DFT (PBEsol) run on In3Na5O4 [C2/m] (remark: doubtful: it includes the strain energy of another functional's geometry) finished: ΔEf = -0.88 eV per atom
DFT (PBEsol) run on Mo3ReS8 [Pmm2] (remark: doubtful: it includes the strain energy of another functional's geometry) finished: ΔEf = -0.83 eV per atom
WC run on Cu2InAlO4 [P-3m1] finished: ΔEf = -1.52 eV per atom
DFT (PBE) run on RuNiGeSi [Pm] (remark: doubtful: it includes the strain energy of another functional's geometry) finished: ΔEf = -0.39 eV per atom
PBE+D3(BJ) run on Bi1 Sb1 Se2 Te1 [P2/m] finished: ΔEf = -0.25 eV per atom
PET-OMAD-S+D3(BJ) (machine-learned potential) run on Br3 Cl3 Rb2 Te1 [R3m] finished: ΔEf = -1.37 eV per atom
SevenNet-l3i5 (machine-learned potential) run on Ga2 In2 N3 Sb1 [P1] finished: ΔEf = 0.09 eV per atom
DFT (PBE) run on Ge4 Pb1 Si3 [P3m1] finished: ΔEf = 0.15 eV per atom
DFT (PBE) run on Nb1 S2 [I4₁/a] (remark: doubtful: it includes the strain energy of another functional's geometry) finished: ΔEf = -0.87 eV per atom; vs observed: Nb1 S2 (phase not stated): formation enthalpy = -356 kJ/mol (298.15 K)
DFT-LDA run on O8 Ti2 V1 W1 [Pm] (remark: doubtful: it includes the strain energy of another functional's geometry) finished: ΔEf = -3.06 eV per atom
DFT-LDA run on zinc-blende TiC [F-43m] finished: ΔEf = -0.14 eV per atom; vs observed: TiC (NaCl type, Fm-3m): formation enthalpy = -184.1 kJ/mol (298 K)
r2SCAN meta-GGA run on As1 Ni1 [P6₃/mmc], initial structure: wurtzite (remark: doubtful: it includes the strain energy of another functional's geometry) finished: ΔEf = -0.04 eV per atom; vs observed: formation enthalpy = -72 kJ/mol, or -0.373 eV/atom (hexagonal, 298 K)
PBE+D3(BJ) run on ordered Mg₀.₄Cd₀.₆O [I-4m2] finished: ΔEf = -1.56 eV per atom
DFT-LDA run on WMo [Imma], started as C2/m (remark: doubtful: it includes the strain energy of another functional's geometry) finished: ΔEf = 0.00 eV per atom
DFT-LDA run on thiospinel Co₃S₄ (remark: doubtful: it includes the strain energy of another functional's geometry) finished: ΔEf = -0.69 eV per atom; vs observed: formation enthalpy = -360 kJ/mol (298 K, thermochemical tables)
DFT (PBEsol) run on Cr1 Mg2 O8 S1 [Amm2] finished: ΔEf = -2.14 eV per atom
PBE+U run on Fe2 O7 Tc2 [I4₁/amd] finished: ΔEf = -1.68 eV per atom
DFT-LDA run on ordered W₀.₇₅Mo₀.₂₅ [Pm-3m] finished: ΔEf = 0.49 eV per atom
PBE+D3(BJ) run on Hf1 Mo1 S4 [Cm] finished: ΔEf = -1.14 eV per atom
DFT (PBEsol) run on C1 Ge1 W2 [P6₃/mmc] finished: ΔEf = 0.07 eV per atom
PBE+D3(BJ) run on S1 Se5 Te2 Zr4 [Pm] finished: ΔEf = -1.13 eV per atom
revPBE run on CoNiGeSi [Pmn21] finished: ΔEf = -0.32 eV per atom
r2SCAN meta-GGA run on Pt1 S3 Se1 Sn1, nanosheet (remark: doubtful: it includes the strain energy of another functional's geometry) finished: ΔEf = -0.48 eV per atom
DFT (PBEsol) run on ordered Ta₀.₇₅Nb₀.₂₅Ge [Pmmm] finished: ΔEf = 0.08 eV per atom
vdW-DF-cx run on Mo2S3Te [Imm2] (remark: doubtful: it includes the strain energy of another functional's geometry) finished: ΔEf = -0.88 eV per atom
PBE+D3(BJ) run on Al1 Cu2 Ga1 O4 [P-3m1] finished: ΔEf = -1.68 eV per atom
rVV10 run on Hf1 Si4 Ta1 W2 [Pm] (remark: doubtful: it includes the strain energy of another functional's geometry) finished: ΔEf = -0.15 eV per atom
DFT-LDA run on AlB5N6 [P-6m2] (remark: doubtful: it includes the strain energy of another functional's geometry) finished: ΔEf = -1.20 eV per atom
DFT (PBEsol) run on Ga1 In2 Sb3 [P-3m1] finished: ΔEf = 0.02 eV per atom
PET-MAD-S 1.6 (machine-learned potential) run on In2Ga5AlN8 [P3m1] finished: ΔEf = -0.59 eV per atom
RPBE run on Cl1 Na2 O8 P1 [P3] (remark: doubtful: it relaxed to a cell whose proportions differ from the given one's by over 8%) finished: ΔEf = -0.85 eV per atom
DFT-LDA run on Ag4 Au1 Cu1 Sn2 [Amm2] finished: ΔEf = 0.00 eV per atom